Computed values

r2SCAN+rVV10 gives Hg2CdF6 (P-62m) a density ρ of 9.47 g/cm³, an energy above the convex hull of competing phases of -4 meV atom⁻¹ and a cohesive energy Ec of 2.85 eV per atom. r2SCAN gives Li2MnAgP2 (P4_2/mcm) an enthalpy of formation of -0.5 eV per atom. r2SCAN gives CaAgBi (P63/mmc) a density ρ of 7.23 g/cm³, an energy above the convex hull of competing phases of 40 meV atom⁻¹, a cohesive energy Ec of 3.02 eV per atom and a DOS at EF of 0.03 per eV per atom. HSE06 predicts that KCuZrSe3 (Cmcm) has a calculated minimum vertical gap between the valence and conduction bands of 1.02 eV and a density ρ of 4.84 g/cm³. Experimentally, it has a band gap of 0.9 eV (powder, diffuse reflectance). r2SCAN predicts that Nb2V4ZnAl (Pmmm) has a volume per atom of 15 Å³ per atom. r2SCAN gives LiMgAs (P4/nmm) a density ρ of 2.95 g/cm³, an energy above the convex hull of competing phases of 20 meV atom⁻¹ and a cohesive energy Ec of 2.93 eV per atom. r2SCAN+U+rVV10 predicts that CoCrBr4 (P2_12_12) has a volume per atom of 25 Å³ per atom. r2SCAN+U fit to orders, Monte Carlo gives cubic perovskite KMnF3 (Pm-3m) (transition: Néel) a T_N (fit to magnetic configurations) of 88 K. In experiments on it, the Néel temperature is 88 K (approximate value). r2SCAN predicts that CaPtF6 (calcium hexafluoroplatinate) (R-3) has a volume per atom of 15 Å³ per atom. Experimentally, it has a volume of 14.64 Å³/atom (diffraction). r2SCAN gives Th3Pt3Bi4 (I-43d) a density ρ of 13.65 g/cm³, an energy above the convex hull of competing phases of -134 meV atom⁻¹ and a cohesive energy Ec of 5.43 eV per atom. r2SCAN+rVV10 gives Na3LaSb2 (Pmn21) a volume per atom of 30 Å³ per atom. r2SCAN predicts that AgSe5 (C2) has a net spin moment of 0.0 Bohr magnetons per atom.